DFT results

Calculations on IrCu [P4/mmm] with PBE yield a volumetric mass density of 15.80 g/cm³, a nearest-neighbor distance averaged over all atoms of 2.663 Å, a cell parameter a of 2.679 Å, a unit-cell parameter c of 3.745 Å and an average of the 12 shortest interatomic distances from the Ir site of 2.669 Å.
Calculations on In$_{2}$Cu [Fm$\bar{3}$m] (+1.6% [001] uniaxial strain) with PBEsol yield a volumetric mass density of 7.873 g/cm³, a nearest-neighbor distance averaged over all atoms of 2.718 Å, a shortest In–neighbor distance in the first coordination shell of 2.718 Å, a first-shell In bond distance (max.) of 2.718 Å and a mean transverse normal strain of -0.403 %.
With PBEsol, we obtain for Ta$_{2}$NbC$_{3}$ [P3] a volumetric mass density of 11.38 g/cm³, a nearest-neighbor distance averaged over all atoms of 2.156 Å, a cell parameter a of 5.252 Å, a unit-cell parameter c of 5.994 Å and an average of the 5 shortest interatomic distances from the C site of 2.178 Å.
Calculations on silver (Ag) [Fm$\bar{3}$m] with PBEsol yield a volumetric mass density of 10.73 g/cm³, a nearest-neighbor distance averaged over all atoms of 2.869 Å, a cell parameter a of 4.057 Å and an average of the 12 shortest interatomic distances from the Ag site of 2.869 Å. As measured, Ag (Fm-3m) has a density of 10.49 g/cm³ (at STP) and a = 4.086 Å (fcc, 298 K).
Calculations on Cr$_{2}$AlB$_{2}$ [Cmmm] with PBEsol yield a volumetric mass density of 5.484 g/cm³, a nearest-neighbor distance averaged over all atoms of 2.009 Å, a cell parameter a of 2.902 Å, a unit cell dimension b of 10.98 Å, a unit-cell parameter c of 2.901 Å and an average of the 6 shortest interatomic distances from the Cr site of 2.152 Å. In experiments on it, a = 2.939, b = 11.06, c = 2.971 Å (powder X-ray diffraction, on the paper's own axes).
With LDA, we obtain for YScTa2O8 [P2] a volumetric mass density of 7.443 g/cm³, a nearest-neighbor distance averaged over all atoms of 1.953 Å, a cell parameter a of 4.964 Å, a unit cell dimension b of 5.482 Å, a unit-cell parameter c of 5.129 Å and a ∠(a, c) of the conventional cell of 94.50 °.
Calculations on NiZn [P$\bar{6}$m2] with LDA yield a volumetric mass density of 9.155 g/cm³, a nearest-neighbor distance averaged over all atoms of 2.468 Å, a cell parameter a of 2.565 Å, a unit-cell parameter c of 3.950 Å and an average of the 12 shortest interatomic distances from the Zn site of 2.517 Å.
With PBE, we obtain for Ta$_{2}$VSi$_{6}$ [C222] a volumetric mass density of 7.573 g/cm³, a nearest-neighbor distance averaged over all atoms of 2.537 Å, a cell parameter a of 4.718 Å, a unit cell dimension b of 8.271 Å, a unit-cell parameter c of 6.533 Å and an average of the 10 shortest interatomic distances from the V site of 2.658 Å.
With PBEsol, we obtain for inverse Heusler Mn$_{2}$CoGe (-0.5% [001] uniaxial strain) (remark: doubtful) a volumetric mass density of 8.908 g/cm³, a nearest-neighbor distance averaged over all atoms of 2.445 Å, a shortest Co–neighbor distance in the first coordination shell of 2.445 Å, a first-shell Co bond distance (max.) of 2.445 Å and a mean transverse normal strain of 0.202 %.
With PBE, we obtain for GeO2 [Pa-3] a volumetric mass density of 6.420 g/cm³, a nearest-neighbor distance averaged over all atoms of 1.947 Å, a cell parameter a of 4.766 Å and an average of the 6 shortest interatomic distances from the Ge site of 1.947 Å. In the lab, GeO2 (tetragonal, P42/mnm) shows a density of 6.239 g/cm³ (298 K).
With PBE, we obtain for Cs$_{2}$InScBrCl$_{5}$ [I4mm] a volumetric mass density of 3.186 g/cm³, a nearest-neighbor distance averaged over all atoms of 2.863 Å, a cell parameter a of 7.881 Å, a unit-cell parameter c of 11.46 Å and an average of the 6 shortest interatomic distances from the Sc site of 2.535 Å.
With PBEsol, we obtain for ScInN$_{2}$ [P4/mmm] a volumetric mass density of 6.563 g/cm³ and a nearest-neighbor distance averaged over all atoms of 2.272 Å.
Calculations on Sr$_{2}$HfPbO$_{6}$ [I4/m] with PBEsol yield a volumetric mass density of 7.779 g/cm³, a nearest-neighbor distance averaged over all atoms of 2.172 Å, a cell parameter a of 5.779 Å, a unit-cell parameter c of 8.398 Å and an average of the 6 shortest interatomic distances from the Pb site of 2.155 Å.
With PBE, we obtain for trigonal Se [P3121] a volumetric mass density of 4.424 g/cm³, a nearest-neighbor distance averaged over all atoms of 2.404 Å, a unit-cell parameter c of 5.048 Å and an average of the 2 shortest interatomic distances from the Se site of 2.404 Å. When Se (P3121) is measured, the density is 4.79 g/cm³ (α, blue, hexagonal, 293 K) and a = 4.35, c = 4.96 Å (A8).
With PBE, we obtain for indium phosphide (InP) [P6$_{3}$/mmc] a volumetric mass density of 5.602 g/cm³, a nearest-neighbor distance averaged over all atoms of 2.786 Å, a cell parameter a of 3.884 Å, a unit-cell parameter c of 6.616 Å and a smallest separation between any indium atom and another atom of 2.786 Å. Experiment gives InP (F-43m) a density of 4.79 g/cm³ (300 K).
Calculations on LiCaAlF6 [P312] with PBE yield a volumetric mass density of 2.866 g/cm³ and a nearest-neighbor distance averaged over all atoms of 1.909 Å. Experimentally, LiCaAlF6 (trigonal, P-31c) has a density of 2.99 g/cm³ (300 K).
Calculations on α-quartz-type carbon dioxide with PBE yield a volumetric mass density of 3.317 g/cm³, a nearest-neighbor distance averaged over all atoms of 1.401 Å, a cell parameter a of 4.066 Å, a unit-cell parameter c of 4.615 Å and a smallest separation between any carbon atom and another atom of 1.401 Å. In the lab, CO2 (cubic, Pa-3) shows a density of 1.56 g/cm³ (194 K).
With PBE, we obtain for SnZr3Ge4 [P3m1] a volumetric mass density of 5.184 g/cm³, a nearest-neighbor distance averaged over all atoms of 2.653 Å, a cell parameter a of 4.568 Å, a unit-cell parameter c of 24.20 Å and an average of the 4 shortest interatomic distances from the Zr site of 2.694 Å.
Calculations on Hf$_{5}$CP$_{4}$ [R$\bar{3}$m] with PBEsol yield a volumetric mass density of 10.47 g/cm³, a nearest-neighbor distance averaged over all atoms of 2.509 Å, a cell parameter a of 3.547 Å, a unit-cell parameter c of 44.91 Å and an average of the 6 shortest interatomic distances from the P site of 2.582 Å.
With PBEsol, we obtain for Li2MnF6 [Cmmm] a volumetric mass density of 3.115 g/cm³, a nearest-neighbor distance averaged over all atoms of 1.808 Å, a cell parameter a of 6.241 Å, a unit cell dimension b of 6.877 Å and a unit-cell parameter c of 9.083 Å.
With PBE, we obtain for tantalum pentoxide (Ta$_{2}$O$_{5}$) [Cmmm] a volumetric mass density of 7.401 g/cm³, a nearest-neighbor distance averaged over all atoms of 1.951 Å, a cell parameter a of 3.877 Å, a unit cell dimension b of 13.14 Å, a unit-cell parameter c of 3.894 Å and a smallest separation between any tantalum atom and another atom of 1.917 Å. When Ta2O5 (rhombic) is measured, the density is 8.2 g/cm³.
Calculations on Ge$_{2}$Sb$_{2}$S$_{5}$ [Cm] with r2SCAN yield a volumetric mass density of 4.222 g/cm³, a nearest-neighbor distance averaged over all atoms of 2.485 Å, a cell parameter a of 12.28 Å, a unit cell dimension b of 5.477 Å, a unit-cell parameter c of 8.613 Å and a ∠(a, c) of the conventional cell of 131.8 °.
Calculations on FeNi$_{3}$ [I4/mmm] with PBE yield a volumetric mass density of 8.668 g/cm³, a nearest-neighbor distance averaged over all atoms of 2.504 Å, a cell parameter a of 3.541 Å, a unit-cell parameter c of 7.085 Å and an average of the 12 shortest interatomic distances from the Fe site of 2.504 Å.
With PBEsol, we obtain for KGdCo₂O₆ [P4/mmm, #123] a volumetric mass density of 6.500 g/cm³, a nearest-neighbor distance averaged over all atoms of 2.006 Å, a cell parameter a of 5.393 Å, a unit-cell parameter c of 3.603 Å and an average of the 12 shortest interatomic distances from the Gd site of 2.559 Å.
With PBE, we obtain for ZrTiSi$_{2}$ [Cmmm] a volumetric mass density of 4.938 g/cm³, a nearest-neighbor distance averaged over all atoms of 2.648 Å, a cell parameter a of 3.785 Å, a unit cell dimension b of 4.544 Å, a unit-cell parameter c of 7.636 Å and an average of the 12 shortest interatomic distances from the Zr site of 2.924 Å.
Calculations on YC$_{3}$O$_{6}$H$_{3}$ [R3m] with PBEsol yield a volumetric mass density of 3.071 g/cm³, a nearest-neighbor distance averaged over all atoms of 1.279 Å, a cell parameter a of 10.35 Å, a unit-cell parameter c of 3.918 Å and an average of the 9 shortest interatomic distances from the Y site of 2.427 Å.
Calculations on MgSn$_{2}$SSe$_{2}$ [P$\bar{3}$m1] with PBE yield a volumetric mass density of 5.044 g/cm³, a nearest-neighbor distance averaged over all atoms of 2.860 Å, a cell parameter a of 4.120 Å, a unit-cell parameter c of 10.12 Å and an average of the 6 shortest interatomic distances from the Sn site of 2.975 Å.
Calculations on Hg$_{2}$STe [P3m1] with PBEsol yield a volumetric mass density of 7.781 g/cm³, a nearest-neighbor distance averaged over all atoms of 2.633 Å, a cell parameter a of 4.383 Å, a unit-cell parameter c of 21.58 Å and an average of the 4 shortest interatomic distances from the Hg site of 2.694 Å.
With PBE, we obtain for hexagonal cadmium selenide a volumetric mass density of 5.311 g/cm³, a nearest-neighbor distance averaged over all atoms of 2.687 Å, a cell parameter a of 4.391 Å, a unit-cell parameter c of 7.167 Å and an average of the 4 shortest interatomic distances from the Cd site of 2.689 Å. Measurements on it find a density of 5.68 g/cm³ (hexagonal, single crystal, 293 K) and a = 4.3, c = 7.01 Å (wurtzite, 300 K).
Calculations on GaAlS3 [Cm] with PBEsol yield a volumetric mass density of 3.406 g/cm³, a nearest-neighbor distance averaged over all atoms of 2.292 Å, a cell parameter a of 15.35 Å, a unit cell dimension b of 3.607 Å, a unit-cell parameter c of 6.966 Å and a ∠(a, c) of the conventional cell of 102.7 °.
Calculations on CdHgBe$_{2}$S$_{4}$ [P3m1] with PBE yield a volumetric mass density of 4.792 g/cm³, a nearest-neighbor distance averaged over all atoms of 2.222 Å, a cell parameter a of 3.770 Å, a unit-cell parameter c of 12.93 Å and an average of the 4 shortest interatomic distances from the Be site of 2.216 Å.
With PBEsol, we obtain for ZrRuSi$_{2}$ [Pmn2$_{1}$] a volumetric mass density of 6.888 g/cm³, a nearest-neighbor distance averaged over all atoms of 2.517 Å, a cell parameter a of 3.899 Å, a unit cell dimension b of 6.020 Å, a unit-cell parameter c of 5.104 Å and an average of the 7 shortest interatomic distances from the Ru site of 2.500 Å.